{"compound": "FeS", "space_group": "P4/nmm", "system": "freestanding sheet, 1 layer", "method": "rev-vdW-DF2", "computed band gap [eV]": 0.00, "experiment": "FeS (P-62c): band gap 0.1 eV (p-type)"}
{"compound": "Ti", "system": "thin (0001)-oriented layer, about 12 Å thick, with Nb for the outermost Ti", "method": "AM05", "computed band gap [eV]": 0.00}
{"compound": "Hg₂Al₃InSe₈", "space_group": "C2", "method": "HSE06@PBE", "computed band gap [eV]": 2.14}
{"compound": "Bi", "system": "thin (112̄0)-oriented layer, about 12 Å thick, with Sn for the outermost Bi", "method": "HSEsol", "computed band gap [eV]": 0.00}
{"compound": "Ga2TeSe", "system": "sheet", "method": "HSE06@PBE", "computed band gap [eV]": 1.95}
{"compound": "Ta₃Ga₂", "system": "thin (100)-oriented layer, about 10 Å thick, with Pb for the outermost Ga", "method": "DFT (LDA)", "computed band gap [eV]": 0.00}
{"compound": "GeSi₂N₄(010) surface", "space_group": "P2₁/m", "system": "7.4 Å film", "method": "DFT-PBEsol", "computed band gap [eV]": 1.07}
{"compound": "GaNbO₄", "space_group": "I4̄m2", "method": "HSE06@PBE", "computed band gap [eV]": 3.81}
{"compound": "RuAs4", "space_group": "P21/c", "method": "DFT-HSE06", "computed band gap [eV]": 0.73}
{"compound": "ZrGeSi₂N₄O₂", "space_group": "P1", "method": "SCAN", "computed band gap [eV]": 3.91}
{"compound": "TaNbW2Mo2", "space_group": "Amm2", "system": "(010) surface, 9.0 Å film", "method": "DFT-PBE", "computed band gap [eV]": 0.00}
{"compound": "Al₂B₃As₅", "space_group": "Cm", "method": "HSE06@PBE", "computed band gap [eV]": 1.22}
{"compound": "ordered Si₀.₅Ge₀.₅(001) surface", "space_group": "Pmma", "system": "5.5 Å film, hydrogen-capped", "method": "MS2", "computed band gap [eV]": 2.34, "experiment": "Si0.5Ge0.5 (alloy, amorphous): optical gap 1.43 eV (film, hydrogenated a-Si,Ge:H, about 50 at.% Ge, magnetron sputtered, Tauc plot)"}
{"compound": "ScTlS2", "space_group": "P63/mmc", "system": "(11-20) surface, 5.7 Å film", "method": "DFT-r2SCAN", "computed band gap [eV]": 1.74, "experiment": "bulk ScTlS2 (P63/mmc): band gap 1.51 eV (optical)"}
{"compound": "CuNbO3", "space_group": "C2/m", "system": "(100) surface, 10.2 Å film", "method": "DFT-HSE06", "computed band gap [eV]": 2.55, "experiment": "bulk CuNbO3 (phase not stated): band gap 2.0 eV (approximate)"}
{"compound": "In2Ga3AlAs6", "space_group": "Cm", "method": "DFT-HSE06", "computed band gap [eV]": 1.10}
{"compound": "Sb₂S₃", "space_group": "R3̄m", "system": "freestanding sheet, 1 layer", "method": "HSE06@PBE", "computed band gap [eV]": 1.19, "experiment": "bulk Sb2S3 (Pnma): band gap 1.78 eV (direct)"}
{"compound": "β-Si₃N₄(0001) surface", "system": "4.4 Å film", "method": "HSE06@PBE", "computed band gap [eV]": 2.66, "experiment": "bulk Si3N4 (amorphous): band gap 5.0 eV (approximate value)"}
{"compound": "diamond cubic Si", "space_group": "Fd-3m", "system": "(110) surface, 17.4 Å film, hydrogen-capped", "method": "DFT-HSE06", "computed band gap [eV]": 1.51, "experiment": "bulk Si (adamantine, Fd-3m): band gap 1.12 eV (300 K)"}
{"compound": "SnGeBiSb₃Te₈", "space_group": "Pm", "method": "SCAN", "computed band gap [eV]": 0.00}
{"compound": "SnGeBi₄Te₈", "space_group": "Cm", "system": "freestanding sheet, 1 layer", "method": "r2SCAN+D3(BJ)", "computed band gap [eV]": 0.42}
{"compound": "SiSbAsO₇", "space_group": "P6₃", "method": "HSEsol", "computed band gap [eV]": 4.14}
{"compound": "ordered ZrSe₁.₂₅S₀.₇₅", "space_group": "P1", "method": "DFT-HSE06", "computed band gap [eV]": 1.18}
{"compound": "LaCuSbO(100) surface", "space_group": "P4/nmm", "system": "4.1 Å film", "method": "PW91", "computed band gap [eV]": 0.00}